Computed values

When β-potassium hexafluoroaluminate is calculated with LDA, the unit cell dimension a is 12.937 Å and the unit cell dimension c is 8.390 Å.
When cesium tin iodide in Pnma, no. 62 (on the r2SCAN+rVV10 structure) is calculated with r2SCAN0 (remark: it relaxed far from the starting structure), the calculated direct band gap is 1.73 eV.
We ran r2SCANh on Sr2ZnSn2OS6 in P-42_1m, no. 113 and found that its unit cell dimension a is 9.688 Å and its unit cell dimension c is 6.365 Å. Measurements on it find a = 9.664, c = 6.33 Å (tetragonal).
When GdPd3 in Pm-3m is calculated with PBE0, the unit cell dimension a is 4.123 Å. In experiments on it, a = 4.085 Å (304 K, X-ray diffraction).
We ran r2SCAN, Reuss's bound at 300 K on rock-salt silver bromide in Fm-3m, no. 225 and found that its bulk modulus is 40 GPa. Experimentally, it has a bulk modulus of 40.5 GPa (300 K).
When fluorite-type AuGa2 is calculated with PBE, the V/N is 20.0 Å^3/atom. As measured, AuGa2 (Fm-3m) has a volume of 18.57 Å³/atom (diffraction).
When wurtz-kesterite Li2ZnSnSe4 is calculated with PBE, the heat of formation is -0.82 eV/atom.
We ran PBE on sylvanite AgAuTe4 and found that its bulk modulus is 27 GPa. When AgAuTe4 (P2/c) is measured, the bulk modulus is 41.1 GPa (low-pressure monoclinic P2/c, single crystal, 300 K, high-pressure XRD).